DFT results

Q: What does HSE06 hybrid DFT give for Bi₂Sn₂Te₅ in P-3m1?
A: The theoretical least direct gap is 0.83 eV, the density is 6.88 g/cm³ and the energy above competing phases is 3 meV/atom.

Q: What does r2SCAN meta-GGA give for the (110) surface of L10 MnGa in P4/mmm?
A: The work function is 4.44 eV.

Q: What does HSE06 hybrid DFT give for LiSr₂ReN₄ in P2₁/m?
A: The theoretical band gap is 2.86 eV.

Q: What does PBE0 give for Dy2MgTiO6 in P21/c?
A: The formation energy is -3.46 eV/atom.

Q: What does r2SCAN meta-GGA give for the (31-2) surface of Fe2Pt5 in C2/c?
A: The surface energy is 1.78 J/m2.

Task: estimate the G0W0@r2SCAN result for K2Ti4O9 in C2/m (remark: or more).
Answer: electron mass by G0W0, in the heaviest direction 50 mₑ

Q: What does r2SCAN meta-GGA give for ScNiSi in Pnma?
A: The resistivity at 300 K is 36.5 μΩ cm.

Task: estimate the an optimally tuned hybrid (PBE-based) result for chalcopyrite copper gallium disulfide.
Answer: tuned share of exact exchange at short range 24.9 % and spread of the Wannier function that it's tuned on 3.65 Å²

Q: What does r2SCAN+rVV10 give for VS3 in P21/m?
A: The largest atomic moment is 1.07 μB, the magnetisation is 0.00 T and the lead of parallel spins over the best other order is -36 meV per magnetic atom.

Q: What does r2SCAN with the coupling to phonons give for Na₇Cd in Fm-3m?
A: The Sommerfeld coefficient γ in r2SCAN, with any correction for spin-orbit coupling is 13.19 mJ/(mol K²).

Task: estimate the r2SCAN with the coupling to phonons result for DyMoC₂ in Pnma.
Answer: Sommerfeld coefficient γ in r2SCAN, with any correction for spin-orbit coupling 4.53 mJ/(mol K²)

Q: What does r2SCAN meta-GGA give for Zn₄Ta₂O₉ in P-3c1?
A: The shear modulus is 57 GPa and the Young's modulus is 155 GPa.

Q: What does GGA-PBEsol give for SrY2O2 in I4/mmm?
A: The magnetic moment is 0.00 μB/atom.

Q: What does r2SCAN+rVV10 give for Y₄Zr₃O₁₂(111) surface in P-1?
A: The surface energy is 1.16 J/m2.

Q: What does r2SCAN meta-GGA give for GaIrO4 in I41md?
A: The volume is 10.3 Å³/atom.

Task: estimate the Boltzmann equation in r2SCAN, with Sb's mass set to 180.9 result for ZnSb2O6 in P42/mnm (temperature: 300, mass of: Sb, mass: 180.9).
Answer: share of the lattice thermal conductivity that is tunnelling between modes at 300 K by the Boltzmann equation in r2SCAN, with one element's mass changed 1.79 %, share of the heat-carrying phonons' scattering that is by four-phonon collisions at 300 K by the Boltzmann equation in r2SCAN, with one element's mass changed 5.1 %, free path beyond which half of the heat is carried at 300 K by the Boltzmann equation in r2SCAN, with one element's mass changed 72.3 nm, lattice thermal conductivity along a at 300 K by the Boltzmann equation in r2SCAN, with one element's mass changed 18.42 W/(m K), lattice thermal conductivity along b at 300 K by the Boltzmann equation in r2SCAN, with one element's mass changed 18.42 W/(m K) and lattice thermal conductivity along c at 300 K by the Boltzmann equation in r2SCAN, with one element's mass changed 19.85 W/(m K)

Q: What does r2SCAN+rVV10 give for HgSn₂Bi₂ in I4/mmm?
A: The volume is 34.9 Å³/atom.

Task: estimate the r2SCAN meta-GGA result for hexagonal zinc(II) selenide.
Answer: lattice thermal conductivity along a at 300 K by the Boltzmann equation in r2SCAN 16.62 W/(m K), lattice thermal conductivity along b at 300 K by the Boltzmann equation in r2SCAN 16.62 W/(m K), lattice thermal conductivity along c at 300 K by the Boltzmann equation in r2SCAN 17.58 W/(m K), free path beyond which half of the heat is carried at 300 K by the Boltzmann equation in r2SCAN 105.6 nm, mean lattice thermal conductivity with one isotope of each element at 300 K by the Boltzmann equation in r2SCAN 17.92 W/(m K) and share of the heat-carrying phonons' scattering that is by four-phonon collisions at 300 K by the Boltzmann equation in r2SCAN 16.5 %
When ZnSe (F-43m) is measured, the thermal conductivity is 18 W/(m K) (polycrystal, CVD) and the thermal conductivity is 0.19 W/(cm K) (300 K, lattice part).

Task: estimate the PBE0 result for TlBiF₄ in P2₁/m.
Answer: theoretical least direct gap 5.73 eV, density 8.00 g/cm³ and energy above competing phases 14 meV/atom

Task: estimate the r2SCAN meta-GGA result for Sc₃AsTe₂ in R-3m.
Answer: theoretical band gap 0.00 eV

Q: What does r2SCAN+U give for spinel CoCr2O4 in Fd-3m?
A: The density is 5.18 g/cm³ and the energy above competing phases is -81 meV/atom.
Experiment gives it a density of 5.14 g/cm³ (cubic).

Task: estimate the r2SCAN meta-GGA result for ordered Hf₀.₂Zr₀.₈C in I4/m.
Answer: shear modulus 175 GPa and Young's modulus 420 GPa

Q: What does HSE06+D3 give for Sr2Bi2Te5 in P-3m1?
A: The mean lattice thermal conductivity with one isotope of each element at 300 K by the Boltzmann equation in HSE06 is 2.49 W/(m K).

Q: What does HSE06 hybrid DFT give for Ba₂WO₅ in Pnma?
A: The theoretical band gap is 4.36 eV.
Experimentally, it has a band gap of 3.9 eV (powder, UV-vis diffuse reflectance).

Task: estimate the G0W0 with spin-orbit coupling result for In₃Sb₅O₁₂ in I-43m.
Answer: theoretical band gap 4.01 eV

Task: estimate the r2SCAN meta-GGA result for NbPd6Tl in P4/mmm.
Answer: theoretical band gap 0.00 eV

Task: estimate the r2SCAN, from the optical spectrum result for Nb₄AlC₃ in P6₃/mmc.
Answer: plasma energy of the free electrons 3.05 eV

Q: What does G0W0@r2SCAN give for Nb₃In in Pm-3n?
A: The lifetime of electrons at 2 eV by G0W0 is 5.9 fs, the inelastic mean free path of electrons at 2 eV by G0W0 is 3.3 nm, the inelastic mean free path of electrons at 5 eV by G0W0 is 0.6 nm, the lifetime of holes at 2 eV by G0W0 is 3.6 fs and the inelastic mean free path of holes at 2 eV by G0W0 is 0.86 nm.

Q: What does r2SCAN meta-GGA give for Ga₈O₅(BO₄)(BO₃)₃(20-1) surface in Cm (remark: may be polar)?
A: The surface energy is 0.80 J/m2.

Q: What does derived from displacements and Berry phases for the dielectric response (r2SCAN) give for LiLa2FeO6 in R-3?
A: The lowest polar vibration is 139 cm⁻¹.

Q: What does r2SCAN meta-GGA give for Ba₂Ti₂O₅ in P4/mmm?
A: The ratio of the second-greatest to the greatest of the three principal plasma energies is 1, the share of sunlight that a flat surface absorbs is 69 %, the transmittance of daylight through a film 10 nm thick is 78 %, the plasmonic quality −ε1/ε2 at 633 nm is 0.00, the reflectance at 633 nm is 13 % and the contrast of the reflectance between polarisations at 633 nm is 19 points.

Q: What does r2SCAN with independent particles and HSE06's gap give for CuNbO₃ in C2/m (gap: HSE06, wavelength: 589, thickness: 500)?
A: The spread of the onset of absorption between polarisations is 0.04 eV, the absorption coefficient at 589 nm is 0.00 per μm, the limiting solar efficiency of a film 500 nm thick is 11.8 % and the electronic permittivity by independent particles is 5.12.